{"formula": "BiSeBr", "sg": "P6_3mc, hexagonal", "experimental value": "BiSeBr (Pnma): smallest direct gap = 1.54 eV (film, room-temperature photoluminescence peak)", "xc": "DD-r2SCANH", "calculated direct gap Eg,dir [eV]": 2.224}
{"formula": "FeIn2S4", "sg": "I-4, tetragonal", "case": "biaxially strained by -0.5% in the (110) plane", "xc": "PBEsol", "net magnetization [μ_B/atom]": 0.6}
{"formula": "AuAg6", "sg": "R-3m, rhombohedral", "xc": "OFR2", "electronic density of states near the Fermi level (within about 0.2 eV) [states/eV per atom]": 0.275}
{"formula": "Sc4LiAg3", "sg": "P4/mmm, tetragonal", "xc": "PET-OMAD-S (machine-learned potential)", "heat of formation [eV per atom]": -0.2}
{"formula": "PbNi2F6", "sg": "P-31m, trigonal", "xc": "WC", "directionally averaged hole effective mass (harmonic mean) [m_0]": 2.486, "largest local spin magnetic moment μ_spin [μ_B]": 1.671}
{"formula": "Ni3AgCu2Al2", "sg": "Pmmm, orthorhombic", "case": "same cell size and shape as Pt3AgCu2Al2", "xc": "r2SCAN", "elastic-constant Debye temperature TD [K]": 319.8}
{"formula": "BaTi2O5", "sg": "C2/m", "case": "+2.25% shear strain between [100] and [010]", "xc": "PBEsol", "calculated direct gap Eg,dir [eV]": 2.369}
{"formula": "TaAu3", "sg": "Pmmn", "xc": "LDA", "remark": "doubtful: it includes the strain energy of another functional's geometry", "heat of formation [eV per atom]": -0.1}
{"formula": "Ti2FeN", "sg": "R-3m, rhombohedral", "xc": "r2SCAN+rVV10", "heat of formation [eV per atom]": -1.0}
{"formula": "VMnPt4Al2", "sg": "P4mm, tetragonal", "case": "+0.75% shear deformation between [100] and [001]", "xc": "PBEsol", "avg. NN distance rNN [angstrom]": 2.673, "shortest bond length from Mn to its first coordination sphere [angstrom]": 2.669, "maximum first-shell bond length around manganese [angstrom]": 2.791}
{"formula": "CsAgCdSe2", "sg": "I-4m2, tetragonal", "xc": "WC", "conduction-band effective mass [m_0]": 0.14}
{"formula": "AcCuF6", "sg": "R-3m", "xc": "PBEsol", "remark": "not the ground state", "heat of formation [eV per atom]": -2.8}
{"formula": "PBr5", "sg": "P4/nmm", "experimental value": "PBr5 (Pbcm): density = 3.6 g/cm³", "xc": "r2SCAN+D3(BJ)", "ρ_calc [g/cm^3]": 3.741, "avg. NN distance rNN [angstrom]": 2.259, "unit-cell parameter a [angstrom]": 7.844, "unit cell dimension c [angstrom]": 6.211, "mean first-shell distance at the Br site [angstrom]": 2.275}
{"formula": "In4Bi2SeS", "sg": "I-4m2, tetragonal", "xc": "SevenNet-0 (machine-learned potential)", "lowest zone-center optical phonon frequency (negative if imaginary) [cm⁻¹]": -81.05}
{"formula": "Ba4PtSI2", "sg": "P2/m, monoclinic", "xc": "PBEsol", "volume [Å^3/atom]": 37}
{"formula": "HfZrTaS6", "case": "nanosheet, strained -1.2% along both in-plane axes", "xc": "LDA", "remark": "doubtful", "electron work function [eV]": 5.5}
{"formula": "BaAl2Sn2O8", "sg": "P-3, trigonal", "xc": "G0W0+BSE", "binding energy of the first direct exciton [eV]": 1.074, "photon energy of the first optically allowed exciton resonance [eV]": 4.005, "refractive index n at 589 nm with electron-hole interaction": 1.774}
{"formula": "VC", "sg": "P63/mmc", "case": "started as wurtzite", "experimental value": "VC (Fm-3m): volume = 9.14 Å³/atom (diffraction)", "xc": "vdW-DF", "volume [Å^3/atom]": 11}
{"formula": "MgZrPd2", "sg": "Cmmm, orthorhombic", "case": "biaxially strained by +1.5% in the (100) plane", "xc": "r2SCAN", "unit-cell parameter a [angstrom]": 6.557, "unit cell dimension b [angstrom]": 13.87, "unit cell dimension c [angstrom]": 3.071, "ρ_calc [g/cm^3]": 7.812, "avg. NN distance rNN [angstrom]": 2.824, "shortest bond length from Zr to its first coordination sphere [angstrom]": 2.849}
{"formula": "HfNb3O8", "sg": "R-3m, rhombohedral", "case": "biaxially strained by -1% in the (0001) plane", "xc": "r2SCAN", "calculated band gap Eg [eV]": 0.0}
{"formula": "C7H9NO2S", "sg": "P1, triclinic", "xc": "rVV10", "remark": "doubtful", "conduction-band effective mass [m_0]": 1.88}
{"formula": "Cr6InP", "sg": "Pm-3, cubic", "xc": "HSEsol", "lowest zone-center optical phonon frequency (negative if imaginary) [cm⁻¹]": 160.3}
{"formula": "BaTeP2O8", "sg": "C2/m, monoclinic", "xc": "HSE06", "heat of formation [eV per atom]": -2.3}
{"formula": "1T-NbS2", "case": "ε_[11-20] = -1%, uniaxial", "xc": "rev-vdW-DF2", "electronic density of states near the Fermi level (within about 0.2 eV) [states/eV per atom]": 0.553, "average Fermi velocity [10⁵ m/s]": 4.741, "ΔE vs. the undeformed cell [meV per atom]": 0.937, "uniaxial stress (tension positive) [GPa]": -1.577}
{"formula": "Sn4Si9C", "sg": "Cm, monoclinic", "case": "ε_[001] = +1.6%, uniaxial", "xc": "PBEsol", "ΔE vs. the undeformed cell [meV per atom]": 2.394, "uniaxial stress (tension positive) [GPa]": 2.239}
{"formula": "Bi-IV", "sg": "Cmce", "case": "+3% uniaxial strain along [001]", "xc": "HSE06", "remark": "doubtful", "electronic density of states near the Fermi level (within about 0.2 eV) [states/eV per atom]": 0.493, "ΔE vs. the undeformed cell [meV per atom]": 4.994}
{"formula": "HgMgSe2", "sg": "R3m, rhombohedral", "xc": "PET-OMat-S (machine-learned potential)", "remark": "without LO-TO splitting", "highest phonon wavenumber at q = 0 (without LO–TO splitting) [cm⁻¹]": 258}
{"formula": "Hg2Zn3Te5", "sg": "I-4m2", "case": "-3% biaxial strain in the (001) plane", "xc": "PBEsol", "ΔE vs. the undeformed cell [meV per atom]": 10.15, "average in-plane stress (tensile positive) [GPa]": -1.733}
{"formula": "Ti2WMoS8", "sg": "Imm2", "xc": "LDA", "heat of formation [eV per atom]": -1.4}
{"formula": "Ag2AlGaS2Te2", "sg": "C2, monoclinic", "xc": "evGW@r2SCAN", "calculated direct gap Eg,dir [eV]": 2.124}
{"formula": "Mg3MnO4", "sg": "Cmmm, orthorhombic", "xc": "r2SCAN+rVV10", "volume [Å^3/atom]": 10}
{"formula": "Cs2PdHgBr6", "sg": "I4/mmm, tetragonal", "case": "ε_[100] = -3%, uniaxial", "xc": "HSE06", "calculated direct gap Eg,dir [eV]": 2.614, "ΔE vs. the undeformed cell [meV per atom]": 1.371, "uniaxial stress (tension positive) [GPa]": -0.405}